Calculated properties

MgZnSSe (P3m1), +3% biaxial strain in the (0001) plane by PBEsol+U => cell volume per atom 23.3 Å3/atom
copper gallium chloride (CuGaCl$_{4}$) (Cmmm), at 6 GPa by rev-vdW-DF2 => cell volume per atom 18.9 Å3/atom [expt.: CuGaCl4 (P-42c) at ambient pressure: volume 24.90 Å³/atom (288 K, diffraction)]
CdSnO3 (R32), -0.8% biaxial strain in the (11-20) plane by CHGNet 0.3.0 (machine-learned potential) => cell volume per atom 13.4 Å3/atom
intermetallic MoIr (R$\bar{3}$m), +1.5% biaxial strain in the (0001) plane by SevenNet-0 (machine-learned potential) => cell volume per atom 15.3 Å3/atom [expt.: unstrained MoIr (Pmma): volume 14.64 Å³/atom (diffraction)]
hafnium titanium carbide (Hf$_{4}$TiC$_{5}$) (Immm), -1.6% biaxial strain in the (100) plane by MACE-MPA-0 (machine-learned potential) => cell volume per atom 11.9 Å3/atom
InHgO (Pmmm), at 15 GPa by PBEsol => cell volume per atom 16.4 Å3/atom
PbTiCSn (Pmm2), at 3 GPa by LDA => cell volume per atom 20.4 Å3/atom
PbSi$_{4}$Ge$_{5}$ (I$\bar{4}$m2) by GFN1-xTB (tight binding) => cell volume per atom 24.7 Å3/atom